Calculated properties

With DFT-r2SCAN, we obtain for SnTiPb2O6 (No. 99) an average volume per atom of 13.1 Å³/atom. Calculations on TiNbGe (No. 139) with DFT-r2SCAN yield an average volume per atom of 16.4 Å³/atom. With DFT-HSE06, we obtain for Nb2TaZr (No. 225) an average volume per atom of 18.9 Å³/atom. Calculations on YLaK2O4 (No. 10) with DFT-PBEsol yield an average volume per atom of 17.0 Å³/atom. Calculations on Na2PdS2 (Cmc21) with DFT-PBEsol yield an average volume per atom of 19.7 Å³/atom. Calculations on NbTi3Hf2N6 (No. 164) with DFT-PBEsol yield an average volume per atom of 10.2 Å³/atom. Calculations on NaLiZnPbSe4 (Pc) with r2SCAN+rVV10+SOC yield an average volume per atom of 27.2 Å³/atom. With DFT-HSE06, we obtain for TiCaLi2O4 (No. 121) an average volume per atom of 11.2 Å³/atom. Calculations on CuAuCo (No. 156) with HISS yield an average volume per atom of 14.6 Å³/atom. Experimentally, Bi2Se2Te (R-3m) at ambient pressure has a volume of 29.43 Å³/atom (diffraction). Calculations on tetradymite-type Bi2Se2Te (under 6 GPa pressure) with PET-MAD-S 1.6+D3(BJ) (machine-learned potential) yield an average volume per atom of 27.3 Å³/atom. Measurements on RbNbO3 (P-1) find a volume of 17.24 Å³/atom (diffraction). Calculations on RbNbO3 (rubidium niobate) (No. 99) with DFT-PBEsol yield an average volume per atom of 16.0 Å³/atom. With DFT (LDA), we obtain for ZrAg2MgSe4 (No. 121) an average volume per atom of 26.0 Å³/atom. With PET-OMAD-S (machine-learned potential), we obtain for InBNP (No. 160) an average volume per atom of 13.7 Å³/atom. With rVV10, we obtain for SiSe2F5 (No. 12) an average volume per atom of 16.1 Å³/atom. With DFT-PBEsol, we obtain for CuRuNbW (No. 10) an average volume per atom of 14.5 Å³/atom. Calculations on VMgGe (No. 129) (under 2 GPa pressure) with DFT-r2SCAN yield an average volume per atom of 16.3 Å³/atom. Calculations on PbCoRuO6 (No. 149) (under 8 GPa pressure) with MACE-MPA-0 (machine-learned potential) yield an average volume per atom of 11.5 Å³/atom. With DFT-r2SCAN, we obtain for Lu2O2S (lutetium oxysulfide) (No. 164) an average volume per atom of 15.4 Å³/atom. Calculations on HfZr3CN3 (No. 99) with MACE-MPA-0 (machine-learned potential) yield an average volume per atom of 12.3 Å³/atom. Calculations on ordered AgSe0.25S0.75 (No. 6) with DFT-r2SCAN yield an average volume per atom of 20.1 Å³/atom. Calculations on TaCoAl (Imma) with GAM yield an average volume per atom of 13.8 Å³/atom. Calculations on ordered GeZr0.5Ti0.5O4 (No. 35) with PET-OMAD-S (machine-learned potential) yield an average volume per atom of 10.5 Å³/atom. Calculations on Al2CaSiGeO8 (No. 143) with r2SCAN+D3(BJ)-ATM yield an average volume per atom of 13.1 Å³/atom. With DFT-PBEsol, we obtain for AlGa3In2P6 (No. 156) an average volume per atom of 21.9 Å³/atom.